anisotropic Eliashberg theory in PBEsol gives tetragonal KCo₂As₂ (No. 139) a Tc obtained by solving the anisotropic Eliashberg equations of 0.0 K.

anisotropic Eliashberg theory in PBEsol gives B2 LuCd a Tc obtained by solving the anisotropic Eliashberg equations of 0.0 K.

anisotropic Eliashberg theory in PBEsol gives RuPdBe2 (Fm-3m) a Tc obtained by solving the anisotropic Eliashberg equations of 0.2 K.

anisotropic Eliashberg theory in PBEsol predicts that Nb4C3H (Pm-3m) has a Tc obtained by solving the anisotropic Eliashberg equations of 5.2 K.

anisotropic Eliashberg theory in PBEsol gives NiAs-type CoSb (P63/mmc) a Tc obtained by solving the anisotropic Eliashberg equations of 0.0 K. When CoSb (FeSe type, P4/nmm) is measured, the superconducting temperature is 14 K (monolayer film on SrTiO3 substrate, magnetic measurement).

anisotropic Eliashberg theory in PBEsol predicts that tetragonal Ta₂Be (No. 140) has a Tc obtained by solving the anisotropic Eliashberg equations of 2.5 K.

anisotropic Eliashberg theory in PBEsol predicts that KRh2As2 (I4/mmm) has a Tc obtained by solving the anisotropic Eliashberg equations of 0.0 K.

anisotropic Eliashberg theory in PBEsol gives rhombohedral Li₂ZnB₂ (No. 166) a Tc obtained by solving the anisotropic Eliashberg equations of 19.2 K.

anisotropic Eliashberg theory in PBEsol gives orthorhombic HfGe₂ (No. 63) a Tc obtained by solving the anisotropic Eliashberg equations of 0.0 K. As measured, it has a superconducting temperature of 2.2 K.

anisotropic Eliashberg theory in PBEsol predicts that low-temperature LaIr₂Si₂ has a Tc obtained by solving the anisotropic Eliashberg equations of 0.1 K. When LaIr2Si2 (P4/nmm) is measured, the superconducting temperature is 1.24 K (by heat capacity, on a polycrystal).

anisotropic Eliashberg theory in PBEsol gives Zr6OsPb2 (P-62m) a Tc obtained by solving the anisotropic Eliashberg equations of 7.6 K.

anisotropic Eliashberg theory in PBEsol gives trigonal HfTaNb₄ (No. 164) a Tc obtained by solving the anisotropic Eliashberg equations of 14.2 K.

anisotropic Eliashberg theory in PBEsol gives orthorhombic Sr₂ZnSi₃ (No. 44) a Tc obtained by solving the anisotropic Eliashberg equations of 1.1 K.

anisotropic Eliashberg theory in PBEsol gives ReTc (Pmma) a Tc obtained by solving the anisotropic Eliashberg equations of 7.8 K.

anisotropic Eliashberg theory in PBEsol predicts that tetragonal RhCd₂ (No. 123) has a Tc obtained by solving the anisotropic Eliashberg equations of 0.0 K.

anisotropic Eliashberg theory in PBEsol predicts that cubic BaPdP (No. 198) has a Tc obtained by solving the anisotropic Eliashberg equations of 0.0 K.

anisotropic Eliashberg theory in PBEsol gives rhombohedral Lu₃ScPb₂Te₂ (No. 160) a Tc obtained by solving the anisotropic Eliashberg equations of 0.0 K.

anisotropic Eliashberg theory in PBEsol gives cubic CuHg₄ (No. 229) a Tc obtained by solving the anisotropic Eliashberg equations of 2.6 K.

anisotropic Eliashberg theory in PBEsol predicts that tetragonal Ca₂CuH₆ (No. 139) has a Tc obtained by solving the anisotropic Eliashberg equations of 5.7 K.

anisotropic Eliashberg theory in PBEsol gives hexagonal MoAs (No. 187) a Tc obtained by solving the anisotropic Eliashberg equations of 0.0 K.

anisotropic Eliashberg theory in PBEsol predicts that hexagonal LaPtSi (No. 194) has a Tc obtained by solving the anisotropic Eliashberg equations of 8.9 K. Measurements on LaPtSi (tI12, I41md) find a superconducting temperature of 3.48 K.

anisotropic Eliashberg theory in PBEsol predicts that tetragonal ThPt₂Be₂ (No. 139) has a Tc obtained by solving the anisotropic Eliashberg equations of 0.4 K.

anisotropic Eliashberg theory in PBEsol gives cubic PdPt₇ (No. 225) a Tc obtained by solving the anisotropic Eliashberg equations of 1.0 K.

anisotropic Eliashberg theory in PBEsol gives cubic PtGe₂ (No. 225) a Tc obtained by solving the anisotropic Eliashberg equations of 2.4 K.